Computed values

EAM (force field) predicts that Ti₂WAl₅ [Pmm2] has a volume per atom of 17.2 Å3/atom. HSE06@PBE predicts that SrAl2Se4 [Cccm] has a calculated band gap E_g of 3.97 eV. HSE06 predicts that Mo₂S₂SeTe [P3m1] (-2% biaxial strain in the (0001) plane) has a calculated band gap E_g of 0.92 eV. r2SCAN predicts that Ba₃ZrTi₂O₉ [P4mm] (+2.25% biaxial strain in the (001) plane, other dimensions held) has a calculated band gap E_g of 2.08 eV. r2SCAN predicts that t-Te (+1.6% uniaxial strain along [11-20]) has a calculated band gap E_g of 0.17 eV. In experiments on unstrained Te (P3221), the band gap is 0.33 eV. PET-OMat-S (machine-learned potential) gives HfTa₂Mo₃C₆ [Pm] (+5.4% shear strain between [001] and [010]) a strain energy E_s of 15.48 meV/atom and a shear stress component of 8.948 GPa. vdW-DF2 predicts that CaLa₂S₄ [I4̄2d] has a directionally averaged hole effective mass (harmonic mean) of 0.832 m_e. r2SCAN gives bcc La a density of states N(E) averaged over approximately E_F ± 0.2 eV of 2.764 states/eV per atom and an average v_F of 2.943 10⁵ m/s. LDA gives Cd2Au2O5 [P-3m1] a density of states N(E) averaged over approximately E_F ± 0.2 eV of 0.578 states/eV per atom. PBE gives Bi₂IrCoO₆ [P4mm] a density of states N(E) averaged over approximately E_F ± 0.2 eV of 0.695 states/eV per atom, a near-E_F spin polarization of -66.84 % and a largest atomic spin magnetic moment of 2.178 μB. HSE06 predicts that Al₂PSb [P3m1] has a calculated minimum direct band gap of 0.945 eV. PBE predicts that SrRu₂PbO₆ [P4/mmm] (at 2 GPa) has a density of states N(E) averaged over approximately E_F ± 0.2 eV of 1.040 states/eV per atom.